First-principles data

Compound, Space group, Theory, Remark, Result, measured
SrLaVO5, "P21/c, No. 14", HSE06 hybrid DFT, with a line 83% as strong at 349 cm⁻¹, frequency of the strongest Raman line in HSE06 958 cm⁻¹, -
InSbSeS2, "R-3m, No. 166", HSE06+D3, -, "frequency of the strongest Raman line in HSE06 293 cm⁻¹; scattering efficiency of the strongest Raman line above 50 cm⁻¹ in HSE06 17943.5 10⁻⁹ per cm and steradian; scattering efficiency of all the Raman lines above 50 cm⁻¹, longitudinal ones aside, in HSE06 60043.0 10⁻⁹ per cm and steradian; share of the strongest Raman line in the spectrum's area, in HSE06 30 %; highest vibration at Γ, without the longitudinal shift, in HSE06 293 cm⁻¹", -
MoS2 (molybdenum disulphide), "P63/mmc, No. 194", HSE06+D3, with a line 76% as strong at 409 cm⁻¹, frequency of the strongest Raman line in HSE06 441 cm⁻¹, -
SbOF, P212121, HSE06+D3, -, "frequency of the strongest Raman line in HSE06 441 cm⁻¹; scattering efficiency of the strongest Raman line above 50 cm⁻¹ in HSE06 234.9 10⁻⁹ per cm and steradian; scattering efficiency of all the Raman lines above 50 cm⁻¹, longitudinal ones aside, in HSE06 744.5 10⁻⁹ per cm and steradian; share of the strongest Raman line in the spectrum's area, in HSE06 32 %; highest vibration at Γ, without the longitudinal shift, in HSE06 770 cm⁻¹", -
Ca5Al2P6, Pbam, HSE06 hybrid DFT, with a line 99% as strong at 411 cm⁻¹, frequency of the strongest Raman line in HSE06 130 cm⁻¹, -
ZnCl2 (zinc chloride), "P-3m1, No. 164", HSE06+D3, -, "frequency of the strongest Raman line in HSE06 266 cm⁻¹; scattering efficiency of the strongest Raman line above 50 cm⁻¹ in HSE06 199.3 10⁻⁹ per cm and steradian; scattering efficiency of all the Raman lines above 50 cm⁻¹, longitudinal ones aside, in HSE06 235.1 10⁻⁹ per cm and steradian; share of the strongest Raman line in the spectrum's area, in HSE06 85 %; highest vibration at Γ, without the longitudinal shift, in HSE06 266 cm⁻¹", -
3R-LaCuO2, -, HSE06 hybrid DFT, -, "frequency of the strongest Raman line in HSE06 305 cm⁻¹; scattering efficiency of the strongest Raman line above 50 cm⁻¹ in HSE06 177.1 10⁻⁹ per cm and steradian; scattering efficiency of all the Raman lines above 50 cm⁻¹, longitudinal ones aside, in HSE06 182.9 10⁻⁹ per cm and steradian; share of the strongest Raman line in the spectrum's area, in HSE06 97 %; highest vibration at Γ, without the longitudinal shift, in HSE06 643 cm⁻¹", "highest zone-centre phonon = 652 cm⁻¹ (3-layer polytype, powder, Raman)"